Simulation summary

When AsCa2I (R-3m) is measured, a = 4.397 Å. HSE06 gives AsCa<sub>2</sub>I (space group R-3m) a unit-cell edge length a of 4.395 angstrom, a c of 22.43 angstrom, a ρ<sub>calc</sub> of 3.744 g cm⁻³, a mean nearest-neighbour (NN) spacing of 3.044 angstrom and a min. internuclear distance of 2.917 angstrom.

r²SCAN predicts that a Ge dopant on a Si site (Ge<sub>Si</sub>) (site 1 of 5) in CoNi<sub>4</sub>Si<sub>10</sub> (space group C2/m) (1/30 substitution) has a unit-cell edge length a of 6.571 angstrom, a lattice parameter b of 3.796 angstrom, a c of 15.66 angstrom, an avg. dopant–NN distance (4 neighbors) of 2.365 angstrom and a per-atom volume change ΔV/V<sub>0</sub> of 0.623 %.

r2SCAN+rVV10 predicts that a Pb dopant on a Ti site (Pb<sub>Ti</sub>) in PdTe<sub>4</sub>Ti (space group P-3m1) (1/4 substitution) has a unit-cell edge length a of 4.053 angstrom, a c of 11.41 angstrom, an avg. dopant–NN distance (6 neighbors) of 3.037 angstrom and a per-atom volume change ΔV/V<sub>0</sub> of 2.091 %.

r²SCAN predicts that Cs<sub>2</sub>NiPt<sub>2</sub>Se<sub>4</sub> (space group Fmmm) has a unit-cell edge length a of 6.731 angstrom, a lattice parameter b of 10.76 angstrom, a c of 14.53 angstrom, a ρ<sub>calc</sub> of 6.508 g cm⁻³, a mean nearest-neighbour (NN) spacing of 2.668 angstrom and a min. internuclear distance of 2.340 angstrom.

r²SCAN predicts that Be substituting for Si in Hf3Si2 (space group P4/mbm) (1 in 12) has a unit-cell edge length a of 7.010 angstrom, a c of 3.626 angstrom, an avg. dopant–NN distance (9 neighbors) of 2.703 angstrom and a per-atom volume change ΔV/V<sub>0</sub> of -0.668 %.

HSE06 predicts that Fe substituting for Co (site 2 of 2) in Co2B2O5 (space group P-1) (1 in 8) has a unit-cell edge length a of 3.198 angstrom, a lattice parameter b of 6.153 angstrom, a c of 9.277 angstrom, an avg. dopant–NN distance (6 neighbors) of 2.143 angstrom and a per-atom volume change ΔV/V<sub>0</sub> of 0.485 %.

r²SCAN gives a Ti dopant on a vanadium site (Ti<sub>V</sub>) in Fe<sub>2</sub>NbV (space group P4/mmm) (1/8 substitution) (remark: doubtful) a unit-cell edge length a of 2.978 angstrom, a c of 6.200 angstrom, an avg. dopant–NN distance (8 neighbors) of 2.570 angstrom and a per-atom volume change ΔV/V<sub>0</sub> of 0.520 %.

r²SCAN predicts that a Na dopant on a Sn site (Na<sub>Sn</sub>) in LiNbO3-type zinc metastannate (25% Na-doped) has a unit-cell edge length a of 5.252 angstrom, a c of 14.21 angstrom, an avg. dopant–NN distance (6 neighbors) of 2.295 angstrom and a per-atom volume change ΔV/V<sub>0</sub> of 0.664 %.

r²SCAN gives Cr substituting for Mg (6-fold site) in Mg3Nb6O11 (space group P-3m1) (1 in 6) a unit-cell edge length a of 6.054 angstrom, a c of 7.436 angstrom, an avg. dopant–NN distance (6 neighbors) of 2.013 angstrom and a per-atom volume change ΔV/V<sub>0</sub> of -0.260 %.

Measurements on Ge2Ir2Tb (P4/nmm) find a = 4.144, c = 10.222 Å. PBEsol gives Ge<sub>2</sub>Ir<sub>2</sub>Tb (space group P4/nmm) a unit-cell edge length a of 4.171 angstrom, a c of 10.06 angstrom, a ρ<sub>calc</sub> of 13.07 g cm⁻³, a mean nearest-neighbour (NN) spacing of 2.580 angstrom and a min. internuclear distance of 2.393 angstrom.

r²SCAN predicts that a N dopant on an O site (N<sub>O</sub>) (next to 1 Si) in HfO<sub>8</sub>SiTi<sub>2</sub> (space group P2) (1/16 substitution) has a unit-cell edge length a of 4.545 angstrom, a lattice parameter b of 5.449 angstrom, a c of 4.890 angstrom, an avg. dopant–NN distance of 1.829 angstrom and a per-atom volume change ΔV/V<sub>0</sub> of 0.988 %.

In experiments on YbCeSe3 (Cmcm), a = 4.023, b = 13.065, c = 9.885 Å (on the paper's own axes). PBEsol predicts that YbCeSe3 (space group Cmcm) has a unit-cell edge length a of 3.978 angstrom, a lattice parameter b of 13.15 angstrom, a c of 9.613 angstrom, a ρ<sub>calc</sub> of 7.263 g cm⁻³, a mean nearest-neighbour (NN) spacing of 2.796 angstrom and a min. internuclear distance of 2.723 angstrom.

r2SCAN+D3(BJ) gives CaH<sub>4</sub>O<sub>4</sub>P<sub>2</sub> (space group C2/c) a unit-cell edge length a of 14.85 angstrom, a lattice parameter b of 5.675 angstrom and a c of 6.506 angstrom.

r²SCAN gives a Zn dopant on an In site (Zn<sub>In</sub>) in AlInMg<sub>4</sub>Pt<sub>2</sub> (space group P-6m2) (1/4 substitution) a unit-cell edge length a of 4.477 angstrom, a c of 8.503 angstrom, an avg. dopant–NN distance (3 neighbors) of 2.506 angstrom and a per-atom volume change ΔV/V<sub>0</sub> of -1.391 %.

r²SCAN predicts that BaFeO<sub>6</sub>Os (space group P312) has a unit-cell edge length a of 5.103 angstrom and a c of 5.648 angstrom.

r²SCAN gives a Cl dopant on a Se site (Cl<sub>Se</sub>) (next to 3 Pd) in Pd<sub>2</sub>PtSe<sub>2</sub>Te<sub>4</sub> (space group Cm) (1/6 substitution) a unit-cell edge length a of 12.71 angstrom, a lattice parameter b of 3.935 angstrom, a c of 8.844 angstrom, an avg. dopant–NN distance (3 neighbors) of 2.641 angstrom and a per-atom volume change ΔV/V<sub>0</sub> of 0.629 %.

In experiments on NbTe2 (C2/m), the density is 7.6 g/cm³. In experiments on NbTe2 (P-3m1), a = 3.66 Å (nanostructure). r2SCAN+D3(BJ) predicts that 1T-niobium ditelluride has a unit-cell edge length a of 3.688 angstrom, a c of 6.860 angstrom, a ρ<sub>calc</sub> of 7.153 g cm⁻³, a mean nearest-neighbour (NN) spacing of 2.796 angstrom and an average interlayer distance d of 6.860 angstrom.

r²SCAN gives Ga<sub>4</sub>IrLa<sub>2</sub>Pt<sub>3</sub> (space group C222) a unit-cell edge length a of 6.064 angstrom, a lattice parameter b of 6.070 angstrom and a c of 10.47 angstrom.

r²SCAN predicts that HfN<sub>4</sub>TiZr<sub>2</sub> (space group C2/m) has a unit-cell edge length a of 10.55 angstrom, a lattice parameter b of 3.177 angstrom, a c of 5.502 angstrom, a ρ<sub>calc</sub> of 8.500 g cm⁻³, a mean nearest-neighbour (NN) spacing of 2.215 angstrom and a lattice angle β of the conventional cell of 99.92 degrees.

r²SCAN gives a Ca dopant on a La site (Ca<sub>La</sub>) (6-fold site) in Al<sub>2</sub>La<sub>3</sub> (space group P4/mbm) (1/18 substitution) a unit-cell edge length a of 8.127 angstrom, a c of 4.765 angstrom, an avg. dopant–NN distance (6 neighbors) of 3.387 angstrom and a per-atom volume change ΔV/V<sub>0</sub> of -0.327 %.

Experimentally, TiO2 (Pbcn) has a = 4.531, b = 5.501, c = 4.906 Å (powder, on the paper's own axes). HSE06 predicts that alpha-PbO2-type titania has a unit-cell edge length a of 4.532 angstrom, a lattice parameter b of 5.488 angstrom and a c of 4.878 angstrom.

Experimentally, AsIrTe (pyrite type, Pa-3) has a density of 11.19 g/cm³ (298 K, X-ray density). HSE06 gives AsIrTe (space group Pca2<sub>1</sub>) a unit-cell edge length a of 6.167 angstrom, a lattice parameter b of 6.175 angstrom, a c of 6.168 angstrom, a ρ<sub>calc</sub> of 11.16 g cm⁻³, a mean nearest-neighbour (NN) spacing of 2.523 angstrom and an average distance from As to its 4 nearest neighbors of 2.519 angstrom.

Experiment gives Ag2In2Se6Si (Cc) a = 12.668, b = 7.457, c = 12.613 Å (on the paper's own axes). HSE06 gives Ag<sub>2</sub>In<sub>2</sub>Se<sub>6</sub>Si (space group Cc) a unit-cell edge length a of 12.85 angstrom, a lattice parameter b of 7.595 angstrom and a c of 12.78 angstrom.

PBEsol gives Bi substituting for Ba in Ruddlesden-Popper Ba2ZrO4 (space group I4/mmm) (1 in 10) a unit-cell edge length a of 4.180 angstrom, a c of 13.31 angstrom and a per-atom volume change ΔV/V<sub>0</sub> of 0.265 %.

PBEsol predicts that a Pb dopant on a La site (Pb<sub>La</sub>) in low-temperature orthorhombic La<sub>2</sub>NiO<sub>4</sub> (25% Pb-doped) has a unit-cell edge length a of 5.348 angstrom, a lattice parameter b of 12.61 angstrom, a c of 5.348 angstrom, an avg. dopant–NN distance (8 neighbors) of 2.672 angstrom and a per-atom volume change ΔV/V<sub>0</sub> of -0.542 %.

PBEsol gives a (010)-oriented film of FeO<sub>6</sub>Sr<sub>2</sub>Ta (~11 Å thick) (remark: not the ground state) a unit-cell edge length a of 5.607 angstrom, a lattice parameter b of 9.682 angstrom, a mean nearest-neighbour (NN) spacing of 2.020 angstrom and a thickness t measured between outermost atomic centres of 10.37 angstrom.

r2SCAN+D3(BJ) gives Pt<sub>3</sub>Se<sub>8</sub>Ta (space group P-3m1) a unit-cell edge length a of 3.663 angstrom and a c of 22.62 angstrom.

r²SCAN predicts that a Bi dopant on an As site (Bi<sub>As</sub>) in As<sub>2</sub>BaHfO<sub>8</sub> (space group P-3) (1/6 substitution) has a unit-cell edge length a of 5.386 angstrom, a c of 7.626 angstrom, an avg. dopant–NN distance (4 neighbors) of 1.990 angstrom and a per-atom volume change ΔV/V<sub>0</sub> of 3.325 %.

r²SCAN gives a Zr dopant on a Ta site (Zr<sub>Ta</sub>) (site 2 of 4) in AsNb<sub>4</sub>P<sub>7</sub>Ta<sub>4</sub> (space group Cm) (1/8 substitution) a unit-cell edge length a of 15.30 angstrom, a lattice parameter b of 3.357 angstrom, a c of 12.01 angstrom, an avg. dopant–NN distance (6 neighbors) of 2.605 angstrom and a per-atom volume change ΔV/V<sub>0</sub> of 1.109 %.

r²SCAN predicts that a Pb dopant on a Ga site (Pb<sub>Ga</sub>) (site 1 of 6) in Ga<sub>6</sub>InP<sub>7</sub> (space group R3m) (1/18 substitution) has a unit-cell edge length a of 3.927 angstrom, a c of 67.55 angstrom, an avg. dopant–NN distance (4 neighbors) of 2.667 angstrom and a per-atom volume change ΔV/V<sub>0</sub> of 2.289 %.

r²SCAN predicts that a Li dopant on an Ag site (Li<sub>Ag</sub>) (site 2 of 3) in Ag<sub>3</sub>Ca<sub>4</sub>Mg (space group P4/mmm) (1/12 substitution) has a unit-cell edge length a of 5.281 angstrom, a c of 7.685 angstrom, an avg. dopant–NN distance (14 neighbors) of 3.542 angstrom and a per-atom volume change ΔV/V<sub>0</sub> of 1.602 %.

Experimentally, Ag3Sn (P63/mmc) has a = 2.98 Å (hcp). r²SCAN predicts that Ag<sub>3</sub>Sn (space group P6<sub>3</sub>/mmc) (remark: doubtful: the k-mesh, or the interpolation on it, may be too coarse) has a unit-cell edge length a of 6.025 angstrom, a c of 4.804 angstrom and a mean nearest-neighbour (NN) spacing of 2.955 angstrom.